[r2SCAN+D3(BJ)-ATM] ScSb3Se4Te2 (Pm): average volume per atom = 28 A^3/atom
[r2SCAN] Al6AuBa (P4/mmm): average volume per atom = 21 A^3/atom
[r2SCAN+rVV10] AlN (P42/mnm): average volume per atom = 11 A^3/atom [expt.: AlN (P63mc): volume = 10.43 Å³/atom (diffraction)]
[HSE06] MoSc3 (Immm): average volume per atom = 21 A^3/atom
[HSE06+D3(BJ)] GaSbSe (Pm): average volume per atom = 28 A^3/atom
[HSE06+D3] tellurium disulfide (P-3m1): average volume per atom = 25 A^3/atom
[SevenNet-l3i5 (machine-learned potential)] Sn2LaNaO6 (R3): average volume per atom = 13 A^3/atom
[rev-vdW-DF2] MgCd4SeTe4 (R3m): average volume per atom = 34 A^3/atom
[PBEsol] Ge2STe (Cm), +1.5% biaxial strain in the (100) plane: average volume per atom = 23 A^3/atom
[HSE06] La2Rh4NiPtB2 (I4/mmm): average volume per atom = 15 A^3/atom
[r2SCAN] PtLaAs (I41md), +3% equibiaxial strain in (110): average volume per atom = 23 A^3/atom
[PBEsol] AgScSe2 (P-3m1), P = 1 GPa: average volume per atom = 21 A^3/atom
[r2SCAN] rock-salt BaO (Fm-3m): average volume per atom = 21 A^3/atom
[PBEsol] ZrAl3-type InPd3, +1% axial strain in the [001] direction: average volume per atom = 16 A^3/atom
[PBEsol] AlInSSe2 (Cc): average volume per atom = 26 A^3/atom
[PBEsol] lithium tetrathioantimonate (I-42m): average volume per atom = 21 A^3/atom